As measured, unstrained Ag3PS4 (Pmn21) has a band gap of 2.43 eV (powder, diffuse reflectance). At the GW (G₀W₀@r2SCAN) level, orthorhombic silver thiophosphate in Pmn2_1 (+1% biaxial strain in the (100) plane, other dimensions held) shows a calculated band gap of 2.06 eV.
According to LDA, tetragonal RbMg4P2As in P4/mmm has a ΔHf of -0.59 eV per atom.
According to HSE06, rhombohedral Ca2Rh3Sb in R-3m has an electronic DOS in a window of about ±0.2 eV centered on the Fermi energy of 0.405 states/eV per atom, a GH of 49.81 GPa, a Young's modulus E in the Hill approximation of 130.8 GPa, a second-order elastic constant C11 of 184.8 GPa, a second-order elastic constant C12 of 57.71 GPa and a second-order elastic constant C13 of 90.07 GPa.
At the r2SCAN level, NaLi2Sb in Fm-3m shows a ΔHf of -0.71 eV per atom.
At the LDA level, Sn2Ge2RuP4 in P1 (remark: doubtful: it includes the strain energy of another functional's geometry) shows an alloy formation enthalpy from the P1 parent compounds Ge4RuP4 and Sn4RuP4 of 32.23 meV/atom.
According to PBEsol, trigonal SrCa2Te3 in P-3m1 (remark: without LO-TO splitting) has a highest phonon wavenumber at q = 0 (without LO–TO splitting) of 216 cm-1.
At the PBEsol level, rhombohedral Y6BiO12 in R-3 (-4.5% biaxial strain in the (11-20) plane, other dimensions held) shows an electronic DOS in a window of about ±0.4 eV centered on the Fermi energy of 0.489 states/eV per atom, a strain energy per atom of 66.00 meV/atom and a mean biaxial stress (tension positive) of -18.92 GPa.
According to TM, orthorhombic ordered AlP0.5Sb0.5 in Pmc2_1 has a calculated band gap of 0.89 eV.
At the LDA level, 4H-germanium (+3.6% biaxial strain in the (11-20) plane) shows a minimum optical phonon frequency ω_min at the Γ point (imaginary modes negative) of 48.14 cm-1.
According to PBEsol, orthorhombic CdHg2Te3 in Cmc2_1 (remark: without LO-TO splitting) has a highest phonon wavenumber at q = 0 (without LO–TO splitting) of 149 cm-1.
According to HSE12s, orthorhombic Ba4Mg2AgAuSn4 in Imm2 has an atomic volume of 33.8 Å³ per atom.
At the rVV10 level, Ti4PtS5Se5 in P3m1 (remark: without LO-TO splitting) shows a highest phonon wavenumber at q = 0 (without LO–TO splitting) of 335 cm-1.